Calculated properties

PBEsol run on CsCl-type MnPd, biaxial ε_∥ = -1%, (110) plane (remark: not the ground state) finished: density of states within about 0.2 eV of the Fermi level = 0.586 states/eV per atom, spin polarisation near the Fermi level = -55.50 %, largest spin moment on one atom = 3.929 μB, energy relative to the unstrained cell = 2.227 meV/atom, mean in-plane stress, positive in tension = -2.528 GPa [experiment: unstrained MnPd (P4/mmm): ordered moment = 4.4 μB (for Mn, neutron diffraction)]
PBEsol run on Ba2Rh (P-3m1) finished: density of states within about 0.2 eV of the Fermi level = 0.671 states/eV per atom, mean Fermi velocity = 4.502 10⁵ m/s, shear modulus (Hill average) = 4.99 GPa, Young's modulus (Hill average) = 13.15 GPa, elastic constant C11 = 31.34 GPa, elastic constant C12 = 11.72 GPa
LDA run on NbZr2S3Te3 (Cm) finished: density of states within about 0.2 eV of the Fermi level = 0.493 states/eV per atom
SCAN run on Sn5Ge2Si3 (Imm2) finished: density of states within about 0.2 eV of the Fermi level = 0.090 states/eV per atom
PBEsol run on ordered Mg0.5Zn0.5S0.75Te0.25 (Cmmm), cell parameters taken from Mg2Cd2S3Te finished: density of states within about 0.2 eV of the Fermi level = 0.144 states/eV per atom
vdW-DF3-opt1 run on CdSn4Te5 (I4) finished: density of states within about 0.2 eV of the Fermi level = 0.097 states/eV per atom
HSE06 run on Y3RhZn2 (P4/mmm) finished: density of states within about 0.2 eV of the Fermi level = 0.594 states/eV per atom
AM05 run on Y2Ga (I4/mmm) finished: density of states within about 0.2 eV of the Fermi level = 0.877 states/eV per atom, mean Fermi velocity = 2.689 10⁵ m/s
MS-PBEl run on WNbS2Se2 (P-6m2), cell parameters taken from WVS2Se2 finished: density of states within about 0.2 eV of the Fermi level = 0.497 states/eV per atom
r2SCAN run on Sr2Cr3As2O2 (I-4m2), P = 4 GPa finished: density of states within about 0.2 eV of the Fermi level = 0.282 states/eV per atom, spin polarisation near the Fermi level = 13.61 %, largest spin moment on one atom = 3.306 μB [experiment: Sr2Cr3As2O2 (I4/mmm) at ambient pressure: ordered moment = 3.34 μB (for Cr, neutron powder diffraction)]
LDA run on Zr2CuHg (P4/mmm) finished: density of states within about 0.2 eV of the Fermi level = 0.952 states/eV per atom, mean Fermi velocity = 4.251 10⁵ m/s
WC run on ordered Ba0.5Sr0.5Al2 (Imm2) finished: density of states within about 0.2 eV of the Fermi level = 0.187 states/eV per atom
LDA run on Mg4CuGa (I422), -3% biaxial strain in the (100) plane finished: density of states within about 0.2 eV of the Fermi level = 0.351 states/eV per atom, mean in-plane stress, positive in tension = -2.441 GPa
HSE06 run on NiAl (Pmmn) finished: density of states within about 0.2 eV of the Fermi level = 0.379 states/eV per atom, mean Fermi velocity = 6.699 10⁵ m/s
LDA run on Ca2ZnNi2 (Immm) finished: density of states within about 0.2 eV of the Fermi level = 0.513 states/eV per atom
r2SCAN run on MgWRh2 (P4/mmm), +1.5% biaxial strain in the (100) plane finished: density of states within about 0.2 eV of the Fermi level = 0.605 states/eV per atom, mean Fermi velocity = 5.361 10⁵ m/s, mean in-plane stress, positive in tension = 4.562 GPa